Computed values

formula	symmetry	functional	volume [Å³/atom]	measured
W2S3Se	Pm	MACE-MPA-0+D3(BJ) (machine-learned potential)	18	-
Sn3ZrSe8	P-3m1	PET-OMAD-S+D3(BJ) (machine-learned potential)	24	-
orthorhombic NbSrO3	-	SevenNet-0 (machine-learned potential)	14	volume 13.07 Å³/atom (diffraction)
PtPBr	P3m1	PBE+D3(BJ)	21	-
PtCuLa4O8	Cmmm	MACE-MPA-0 (machine-learned potential)	15	-
ordered Hf0.5Zr0.5O2	I41/a	SevenNet-0+D3(BJ) (machine-learned potential)	11	-
hexagonal PrH3O3	-	DFT (PBE)	10	-
SnSiGe2	C2/m	DFT (PBE)	26	-
Sb4PO4Cl	C2/m	DFT (PBE)	18	-
MoTiN	Imma	SevenNet-l3i5 (machine-learned potential)	12	-
ordered Sn0.5Ge0.5	P63mc	PW91	30	-
Be3Y2As4	P-6m2	MACE-MPA-0 (machine-learned potential)	22	-
cubic ZnSe	-	DFT (PBEsol)	22	volume 22.76 Å³/atom (diffraction)
TiCaO2Te	P3m1	DFT (PBE)	17	-
cubic AlLaO3	Pm-3m	SevenNet-0+D3(BJ) (machine-learned potential)	11	volume 11.08 Å³/atom (diffraction)
AgLi2P	P63/mmc	DFT (PBEsol)	15	-
PtCo3Si4	R3	SevenNet-0 (machine-learned potential)	12	-
CoIrSi4	R-3m	MACE-MPA-0 (machine-learned potential)	14	-
zinc-blende AlAs	-	PBE+D3	24	volume 22.67 Å³/atom (diffraction)
ordered Mg0.5Zn0.5O	P4/mmm	vdW-DF-C09	10	-
ScHf2N3	Immm	DFT (PBEsol)	11	-
SnGe3	P3m1	DFT (PBEsol)	26	-
Tl2VCS	P-6m2	SevenNet-l3i5 (machine-learned potential)	19	-
Sr2LiNaH6	Fm-3m	SevenNet-l3i5 (machine-learned potential)	12	-